DFT results

Q: What does rev-vdW-DF2 give for Cu3SbTe4 (space group I-42m)?
A: The electronic DOS in a window of about ±0.4 eV centered on the Fermi energy is 0.415 states/eV per atom.

Q: What does r2SCAN meta-GGA give for intermetallic Sr2MgAu(110) surface (space group P4/mmm, tetragonal) (8.1 Å film)?
A: The electron work function is 2.55 eV.

Q: What does DFT (PBEsol) give for a (10-10)-oriented film of intermetallic AuGa (about 10 Å thick, with Pb for the outermost Ga)?
A: The average nearest-neighbor distance ⟨d_NN⟩ is 2.631 angstrom, the vertical distance between the top and bottom atoms is 9.582 angstrom and the separation between a replacement atom and the closest atom in the rest of the thin film is 2.892 angstrom.

Task: estimate the r2SCAN meta-GGA result for the (110) surface of MgHfIr2 (space group Fm-3m) (8.9 Å film) (remark: doubtful).
Answer: electronic DOS in a window of about ±0.2 eV centered on the Fermi energy 0.397 states/eV per atom

Q: What does AM05 give for a substitutional Se impurity at the Cl site in cesium sodium iron chloride (Cs2NaFeCl6) (space group I4/mmm, tetragonal) (1 in 18)?
A: The calculated energy separation between the highest filled and lowest empty states is 0.175 eV.

Task: estimate the WC result for intermetallic Au3Cu2(110) surface (space group I4/mmm, tetragonal) (8.0 Å film).
Answer: electron work function 4.85 eV

Q: What does DFT (PBEsol) give for intermetallic YScAu2Ga2(11-20) surface (space group P-3m1, trigonal) (4.4 Å film)?
A: The calculated band gap E_g is 0.00 eV.

Q: What does PET-OMat-S (machine-learned potential) give for a substitutional Os impurity at the Fe site in naquite (FeSi) (1 in 16)?
A: The energy of substitution is 0.48 eV.

Task: estimate the DFT (PBEsol) result for Sm-type Li.
Answer: atomic volume 20.1 Å³ per atom
In experiments on it, the volume is 21.06 Å³/atom (20 K, diffraction).

Q: What does MS-PBEl give for the (11-20) surface of InAuCuBi (space group P3m1) (4.3 Å film) (remark: doubtful: it includes the strain energy of another functional's geometry)?
A: The specific surface energy is 0.65 J/m^2.

Task: estimate the DFT (PBEsol) result for Ta substituting for Ti (site 1 of 3) in Ti10Ga6C (space group P-31m) (5% Ta).
Answer: electronic DOS in a window of about ±0.4 eV centered on the Fermi energy 0.886 states/eV per atom

Q: What does rev-vdW-DF2 give for calcium iridium silicide (CaIr2Si) (space group I4_1/amd, tetragonal)?
A: The electronic DOS in a window of about ±0.4 eV centered on the Fermi energy is 0.477 states/eV per atom.

Q: What does DFT (PBEsol) give for intermetallic Ta3WMo(010) surface (space group C2/m, monoclinic) (6.8 Å film)?
A: The specific surface energy is 3.03 J/m^2.

Task: estimate the r²SCAN+D3(BJ)-ATM result for NbTiCAs(11-20) surface (space group P-3m1, trigonal) (6.5 Å film).
Answer: specific surface energy 2.55 J/m^2

Task: estimate the DFT (PBEsol) result for a substitutional Pb impurity at the In site (site 2 of 2) in gadolinium indium oxide (Gd3InO6) (space group R-3, rhombohedral) (1 in 4).
Answer: energy of substitution 2.10 eV

Task: estimate the r2SCAN meta-GGA result for the (110) surface of InSn2Te4 (space group I-42d) (7.4 Å film).
Answer: calculated band gap E_g 0.00 eV

Q: What does DFT-LDA give for As substituting for Ge (site 1 of 3) in La2Ni3AlGe4 (space group C222) (1 in 12) (remark: doubtful: it includes the strain energy of another functional's geometry)?
A: The energy of substitution is -0.41 eV.

Q: What does HSE06 hybrid DFT give for a (010) slab of lead cadmium tin telluride (PbCdSn2Te4) (space group C2/m, monoclinic) (11.1 Å film)?
A: The calculated minimum direct energy gap is 0.749 eV.

Q: What does r²SCAN-L give for zirconium ruthenium silicide (Zr6RuSi2) (space group P-62m, hexagonal)?
A: The electronic DOS in a window of about ±0.4 eV centered on the Fermi energy is 1.035 states/eV per atom.

Q: What does BEEF-vdW give for intermetallic Ta8Au (space group C2/m, monoclinic)?
A: The electronic DOS in a window of about ±0.4 eV centered on the Fermi energy is 0.851 states/eV per atom.

Q: What does r²SCAN+D4 give for In substituting for Hg in Hg3AsS4Br (space group P63mc) (1 in 12) (remark: doubtful)?
A: The energy of substitution is -0.14 eV.

Q: What does r²SCAN+SOC give for a substitutional Sn impurity at the Ge site in yttrium iridium germanide (Y4Ir7Ge6) (space group Im-3m, cubic) (16.7% Sn)?
A: The electronic DOS in a window of about ±0.4 eV centered on the Fermi energy is 0.353 states/eV per atom.

Task: estimate the r2SCAN meta-GGA result for a neutral Cu interstitial defect in strontium zinc fluoride (SrZn2F6) (space group C2/m, monoclinic) (36-atom cell).
Answer: calculated largest E_g near the Fermi energy 1.896 eV and calculated energy separation between the highest filled and lowest empty states 0.000 eV

Q: What does MACE-MPA-0 (machine-learned potential) give for iridium aluminum oxide (IrAlO4) (space group Cmmm, orthorhombic)?
A: The B_0 is 173 GPa.